compound	space group	observed	functional	result
CsTaF₆	R3̄	-	r2SCAN	electronic dielectric constant 2.14; min. optical phonon freq. (Γ point) 64 cm-1; highest optical phonon frequency for q → 0 including the nonanalytic term 682 cm-1
Li₂MgB₄	R3̄m	-	r2SCAN	magnetic moment 0.00 μB per atom
NaLuHg₂O₄	P2/m	-	r2SCAN	frequency of the highest optical mode at q = 0 neglecting LO–TO splitting 702 cm-1; frequency ω of the phonon with the highest Raman intensity 702 cm-1; differential Raman cross-section per unit volume of the most intense peak above 50 cm⁻¹ 1365.8 10⁻⁹ per cm and steradian; total Raman scattering efficiency above 50 cm⁻¹ (excluding LO modes) 1937.0 10⁻⁹ per cm and steradian; contribution of the strongest Raman mode to the total peak area above 50 cm⁻¹ (without longitudinal optical modes) 71 %
LiGaO₂	Pna2₁	band gap 5.6 eV (orthorhombic)	HSE06	calculated smallest direct gap 5.09 eV
Li₃Tc₂Si₄	P3̄m1	-	PBEsol	calculated band gap 0.00 eV
BaNF	C2/m	-	r2SCAN	calculated density 4.95 g/cm^3; energy relative to competing phases 47 meV per atom; cohesive energy Ec 4.94 eV/atom; electronic density of states at the Fermi level N(EF) 0.27 per eV per atom
L10 TaIr	-	TaIr (Pmma): volume 15.47 Å³/atom (diffraction)	PBE	V/N 16.1 Å3/atom
Zn₃GaRhO₆	R3m	-	r2SCAN	calculated density 6.27 g/cm^3; energy relative to competing phases 32 meV per atom; cohesive energy Ec 4.27 eV/atom